First-principles data

When orthorhombic tungsten molybdenum nitride (WMoN) [Imma] (sheared by +3% between the [100] and [001] axes) is calculated with WC, the calculated band gap Eg is 0.00 eV. We ran HSE06@PBE on monoclinic sodium bismuth oxide (NaBiO₂) [P2₁/m] and found that its calculated band gap Eg is 2.55 eV. We ran HSE06@PBE on monoclinic lead zinc oxide (Pb₂ZnO₃) [C2/m] (in the unit cell of Sn₂ZnO₃) and found that its calculated band gap Eg is 2.10 eV. We ran LDA on NbWCN [Pmm2] (-3% biaxial strain in the (010) plane) and found that its calculated band gap Eg is 0.00 eV. We ran PBE on SbB3P4 [R3m] (at 3 GPa) and found that its calculated band gap Eg is 0.00 eV. We ran r2SCAN on tetragonal titanium vanadium oxide (TiVO₄) [I4̄m2] (sheared by +2.25% between the [110] and [001] axes) and found that its calculated band gap Eg is 0.00 eV. When monoclinic scandium indium oxide (ScInO₃) [Cm] is calculated with PBEsol, the calculated band gap Eg is 2.27 eV. We ran GW (G0W0 from PBE) on 2H-GaS (initially P63/mmc) and found that its calculated band gap Eg is 2.45 eV. Measurements on it find a band gap of 2.5 eV. When tetragonal hafnium zirconium oxide (HfZrO₄) [P4̄m2] (P = 4 GPa) is calculated with PBEsol, the calculated band gap Eg is 4.20 eV. When rhombohedral aluminum gallium zinc oxide (AlGaZnO₄) [R3m] is calculated with PBEsol+U, the calculated band gap Eg is 2.27 eV. When YInN2 [R-3m] is calculated with B3LYP, the calculated band gap Eg is 3.23 eV. We ran HSE06@PBE on rock-salt BaS [Fm-3m] and found that its calculated band gap Eg is 3.01 eV. When it is measured, the band gap is 3.8 eV (rock salt). We ran HSE06 on trigonal Cd₄Se₃Te [P3m1] (-3% uniaxial deformation along [0001]) and found that its calculated band gap Eg is 1.10 eV. We ran PBEsol on orthorhombic hafnium zirconium silicide (HfZr₃Si₄) [Pmma] (in the unit cell of HfTi₃Si₄) and found that its calculated band gap Eg is 0.00 eV. When K4SiCO6 [C2] (at 8 GPa) is calculated with rSCAN, the calculated band gap Eg is 3.64 eV. We ran PBE on tetragonal intermetallic Co₂HfGa₂ [I4/mmm] (in the unit cell of Co₂HfSi₂) and found that its calculated band gap Eg is 0.00 eV. When γ-Y2Si2O7 [P21/c] (-1.5% biaxial strain in the (001) plane) is calculated with HSE06@PBE, the calculated band gap Eg is 6.85 eV. We ran HSE06@PBE on rhombohedral SrMgOS [R3m] and found that its calculated band gap Eg is 3.42 eV. When tetragonal titanium selenide (Ti₅Se₄) [I4/m] (biaxially strained by +1.5% in the (001) plane) is calculated with r2SCAN, the calculated band gap Eg is 0.00 eV. We ran HSE06 on LuScSi2O7 [C2] and found that its calculated band gap Eg is 6.72 eV. When hexagonal potassium magnesium arsenide (KMgAs) [P6₃mc] is calculated with HSE06@PBE, the calculated band gap Eg is 0.98 eV. When L10 NiPt (ferromagnetic (110) planes stacked antiferromagnetically) is calculated with LDA, the calculated band gap Eg is 0.00 eV. In experiments on Pt0.5Ni0.5 (alloy, disordered fcc, Fm-3m), the band gap is 0 eV (a metal, no gap). We ran r2SCAN on cubic magnesium zinc oxide (Mg₃ZnO₄) [Pm3̄m] and found that its calculated band gap Eg is 2.89 eV. When rock salt LiCl [Fm3̄m] (biaxially strained by +1.6% in the (110) plane) is calculated with PBEsol, the calculated band gap Eg is 6.16 eV. When unstrained LiCl (rock-salt, Fm-3m) is measured, the band gap is 9.5 eV (approximate). We ran PBE+D3(BJ) on monoclinic WMo₃S₅Se₃ [Cm] (under biaxial strain of +2.4% in the (100) plane, other dimensions fixed) and found that its calculated band gap Eg is 0.68 eV. We ran LDA on hexagonal MgY₂GeS₆ [P6̄m2] (P = 2 GPa) and found that its calculated band gap Eg is 0.00 eV. When CuAu-ordered Ga2AsP [P-4m2] (+1% biaxial strain in the (001) plane) is calculated with PBE0@PBE, the calculated band gap Eg is 2.09 eV. When unstrained Ga2AsP (alloy, F-43m) is measured, the band gap is 2.0 eV (300 K). We ran PBE+D3 on cinnabar HgTe and found that its calculated band gap Eg is 0.24 eV. In experiments on HgTe (F-43m), the band gap is 0 eV (a semimetal, at an unstated temperature). We ran LDA on trigonal Al₂NP [P3m1] (biaxially strained by -2.25% in the (101̄0) plane) and found that its calculated band gap Eg is 0.00 eV. When orthorhombic cobalt nickel fluoride (CoNiF₄) [Cmmm] (biaxially strained by +2.4% in the (001) plane) is calculated with PBEsol, the calculated band gap Eg is 0.16 eV. When tetragonal Sn₂SeTe [P4/mmm] is calculated with PBEsol, the calculated band gap Eg is 0.00 eV. When tetragonal intermetallic Ti₂PtCu [P4/mmm] is calculated with SCAN, the calculated band gap Eg is 0.00 eV.